Crystal & Space group & System & Functional & Remark & Result & lab value \\
\hline
K2TlCl3 & Immm & +1.5% biaxial strain in the (100) plane, other dimensions held & DFT (LDA) & - & frequency of the lowest Γ-point optical mode (negative values denote imaginary frequencies) 52.74 cm^-1 & - \\
magnesium germanium nitride & P3m1 & uniaxial strain ε = -1% along [0001] & DFT-PBEsol & - & atomic volume 11.9 Å³/atom & - \\
lithium niobate-type magnesium titanate & - & +2% biaxial strain parallel to (10-10) & DFT-r2SCAN & without LO-TO splitting & ω_max(Γ) 784 cm^-1 & unstrained MgTiO3 (R-3): highest zone-centre phonon = 714 cm⁻¹ (powder, 293 K, Raman spectroscopy) \\
Ba₂Mg₂Bi₂O & P6₃/mmc & - & N12-SX & - & calculated min. direct gap 1.168 eV & - \\
ordered ZnS₀.₅Se₀.₅ & P-4m2 & under an applied pressure of 4.5 GPa & DFT-PBEsol & doubtful: the pseudopotential, basis or grid may have caused an error & frequency of the lowest Γ-point optical mode (negative values denote imaginary frequencies) 53.23 cm^-1 & - \\
Na₂Ga₂OSe₃ & C2 & - & DFT-HSE06 & - & calculated band gap Eg 2.70 eV & - \\
2H-niobium disulfide & - & +3% axial strain along [11-20] at fixed cross-section & MS-B86bl & - & near-Fermi-level density of states (DOS, window half-width ≈ 0.2 eV) 0.939 states/eV per atom & - \\
PtAl & P4/nmm & - & PET-OMAD-S (machine-learned potential) & - & structural energy difference relative to the P213 form 103.5 meV atom⁻¹ & - \\
ordered Mg₀.₂₅Hg₀.₇₅S₀.₅Se₀.₅ & R3m & - & r2SCAN+rVV10 & - & atomic volume 26.5 Å³/atom & - \\
MgHfZnGa & Pmmm & +2.25% biaxial strain parallel to (010) & DFT-r2SCAN & - & calculated band gap Eg 0.00 eV & - \\
WPd₂Ag & P4/mmm & - & DFT-HSE06 & - & elastic constant C13 131.8 GPa; elastic constant C33 225.1 GPa; elastic constant C44 85.79 GPa; polycrystalline Poisson's ratio ν (Hill average) 0.316; longitudinal wave velocity of the polycrystalline aggregate 4.513 km s⁻¹; transverse sound velocity vt of the polycrystalline aggregate 2.340 km s⁻¹ & - \\
Ti₃Cu₂Al₃ & P3m1 & - & DFT-HSE06 & - & near-Fermi-level density of states (DOS, window half-width ≈ 0.2 eV) 0.308 states/eV per atom; spin polarization near the Fermi level -55.69 %; maximum atom-resolved spin moment 1.207 μB & - \\